Simulation summary

MACE-MPA-0 (machine-learned potential) gives cubic PdPtTa6 [Pm-3] an atomic volume of 17.1 Å^3/atom. r2SCAN meta-GGA predicts that a ruthenium dopant on an iron site (Ru(Fe)) in tetragonal Al2Fe [P4/mmm] (1 in 8) (remark: doubtful) has an energy of substitution of -1.00 eV. BEEF-vdW gives hexagonal Ba2GeSnZn2 [P-6m2] an average DOS within approximately ±0.4 eV of the Fermi level of 0.372 states/eV per atom. M06-SX gives In substituting for Sn in ilmenite CdSnO3 [R-3] (1 in 8) a computed maximum gap around the Fermi energy of 2.477 eV, a computed energy of the lowest unoccupied state relative to the highest occupied state of 0.000 eV, a net spin magnetization integrated over the cell of 1 μB and a max. atomic spin moment m_s of 0.128 μB. In the lab, undoped CdSnO3 (ilmenite, R-3) shows a band gap of 3.07 eV. DFT (PBEsol) predicts that tetragonal SmTe6Tl9 [I4/m] has a cell length a of 8.741 Å and a length of lattice vector c of 13.10 Å. Measurements on it find a = 8.865, c = 13.064 Å (295 K, powder X-ray diffraction). HISS predicts that the (11-20) face of rhombohedral Al3Cu4 [R3m] (5.4 Å film) has an average DOS within approximately ±0.2 eV of the Fermi level of 0.305 states/eV per atom. r2SCAN+D3(BJ) predicts that the (110) surface of MgCdSSe [Pmn21] (10.8 Å film) has a computed VBM–CBM gap of 2.53 eV. DFT (PBEsol) predicts that CaNi4Sb2 [P42/mnm] has a lowest zone-centre optic mode frequency (negative when imaginary) of 69.27 cm^-1. HSE06 hybrid DFT gives a scandium dopant on a titanium site (Sc(Ti)) (site 2 of 3) in monoclinic MgNi6Ti5 [C2/m] (1 in 10) an average DOS within approximately ±0.4 eV of the Fermi level of 0.544 states/eV per atom. DFT (PBEsol) predicts that the (110) surface of FePd4 [I4/m] (4.3 Å film) has a specific surface energy of 2.14 J/m². DFT (PBEsol) gives trigonal Co2Hf3NiSi3 [P3m1] (remark: without LO-TO splitting) a highest phonon wavenumber at q = 0 (without LO–TO splitting) of 351 cm^-1. PET-OMat-S (machine-learned potential) gives monoclinic Al4CoCu6Ni [C2/m] a compression modulus of 126 GPa. r2SCAN meta-GGA predicts that the (010) surface of Si3C2Ge [Cm] (7.8 Å film) has a work function of 4.57 eV. r2SCAN+rVV10 gives Cl substituting for O in AgNCO [P21/m] (1 in 8) an energy of substitution of 0.28 eV. r2SCAN meta-GGA predicts that the (010) face of monoclinic CdHgSe2 [Cm] (8.7 Å film) has a specific surface energy of 0.26 J/m². HISS predicts that cubic F2Hg3S2 [I213] has a computed maximum gap around the Fermi energy of 3.769 eV and a computed energy of the lowest unoccupied state relative to the highest occupied state of 3.769 eV. DFT (PBEsol) predicts that monoclinic AsCdFr2SbZn [Cm] has a calculated density of 6.362 g cm⁻³, an avg. NN distance r_NN of 3.007 Å, a cell length a of 25.12 Å, a unit cell dimension b of 4.550 Å, a length of lattice vector c of 7.893 Å and a β (conventional cell) of 108.3 degrees. PBEsol+DMFT predicts that ZrFe4P2 [P42/mnm] has a largest screened d-shell local moment in the paramagnetic phase of 0.903 μB and a largest equal-time local magnetic moment of any d shell of 1.959 μB. HSE06 hybrid DFT predicts that a sulfur dopant on an arsenic site (S(As)) (site 3 of 3) in trigonal Al6As3P2Sb [P3m1] (1 in 9) has a computed energy of the lowest unoccupied state relative to the highest occupied state of 0.000 eV. MS-B86bl gives the (110) surface of ZrAuZn2 [F-43m] (11.4 Å film) a work function of 4.15 eV. r2SCAN meta-GGA predicts that the (100) face of tetragonal AsFe2Ni [I4/mmm] (5.2 Å film) has a computed VBM–CBM gap of 0.00 eV. HSEsol gives tetragonal NiPtTiZn [I-4m2] an average DOS within approximately ±0.4 eV of the Fermi level of 0.208 states/eV per atom. HSE06 hybrid DFT predicts that InP (indium(III) phosphide) has a computed maximum gap around the Fermi energy of 1.376 eV and a computed energy of the lowest unoccupied state relative to the highest occupied state of 1.376 eV. When it is measured, the band gap is 1.29 eV (zinc-blende). DD-r2SCANH predicts that an arsenic dopant on a sulfur site (As(S)) in hexagonal In4SSe3 [P63mc] (1 in 6) has a computed maximum gap around the Fermi energy of 0.619 eV and a max. atomic spin moment m_s of 0.227 μB.